DFT results

Compound	Space group	Case	Method	Remark	Result	observed
fcc copper(1 1 0) surface	-	6.2 Å slab	PBE	-	electron work function 4.10 eV	work function 4.48 eV (single crystal, (110) face, photoelectric yield)
LaYAl2O6 (lanthanum yttrium aluminum oxide)	R32	silicon atom occupying an aluminum lattice site, sublattice concentration 1/8	PBEsol	-	calculated maximum bandgap in the neighbourhood of the Fermi energy 4.374 eV; calculated E_gap (HOMO-LUMO) 0.000 eV	-
Al2In2AsSb3	Cmm2	-	PBEsol	-	highest phonon frequency at q = 0 for the cell used in the calculation 315.8 cm⁻¹; mixing enthalpy with respect to P-43m In4AsSb3 and P-43m Al4AsSb3 8.370 meV/atom	-
SnBiSbTe4	-	neutral bismuth on the antimony site in a sheet, supercell of 28 atoms	r²SCAN	doubtful	ionization potential 5.19 eV	-
bismuth selenochloride (BiSeCl)	Pnma	(0 1 0) face, 8.3 Å slab	MS2	doubtful: it includes the strain energy of another functional's geometry	surface formation energy 0.29 J m⁻²	-
wurtzite ZnSe	P63mc	(10-10) surface, 3.5 Å film	PBEsol+D3(BJ)	-	calculated band gap 2.51 eV	bulk ZnSe (wurtzite, P63mc): band gap 2.8 eV
Hf2ZrTiO8 (hafnium zirconium titanium oxide)	Pm	neutral hafnium vacancy defect (site 1 of 2), 24-atom supercell, referenced to the pure elements	PBEsol	doubtful: it includes the strain energy of another functional's geometry	formation energy E_f 16.47 eV	-
β-MoB	Cmcm	neutral O interstitial, 28-atom cell	LDA	-	density of states N(E) averaged over approximately EF ± 0.4 eV 0.404 states/eV per atom	-
FeTi2S2Se2	C2/m	-	r²SCAN	-	volume per atom 16.4 Å^3/atom	-
FeB-type titanium monosilicide(0 1 0) surface	Pnma	7.3 Å slab	r²SCAN	-	electron work function 3.96 eV	-
TiNb2MoSi8 (titanium niobium molybdenum silicide)	C222	germanium atom occupying a silicon lattice site (next to 1 Mo, 3 Nb, 9 Si and 1 Ti), sublattice concentration 1/16	r²SCAN	-	lattice parameter along the a axis 8.381 angstrom; b 8.618 angstrom; lattice constant c 4.741 angstrom; ⟨d⟩ from the doped site to its 14 NNs 2.852 angstrom; volumetric strain based on volume per atom 0.795 %	-
nickel monosilicide (NiSi)	-	thin (001)-oriented layer, roughly 14 Å in thickness, outermost Ni sites occupied by Pd	PBEsol	-	electron work function 4.61 eV	-
NaMnP	P4/nmm	(100) surface, 3.8 Å film	LDA	-	electron work function 2.67 eV	-
PbSO3	P21/m	(010) surface, 5.3 Å film	PBEsol	-	average nearest-neighbor distance 1.706 angstrom; film thickness measured between the outermost atomic centers 4.801 angstrom; minimum atomic pair distance r_min 1.490 angstrom	-
intermetallic Ag2InSn	P4/mmm	aluminum atom occupying a tin lattice site, dopant: Al, 25%	PBEsol	-	density of states N(E) averaged over approximately EF ± 0.4 eV 0.348 states/eV per atom	-
ordered Ge0.625Si0.375	P3m1	aluminum atom occupying a germanium lattice site (site 2 of 5), sublattice concentration 1/20	r²SCAN	-	ΔE_sub 0.42 eV	-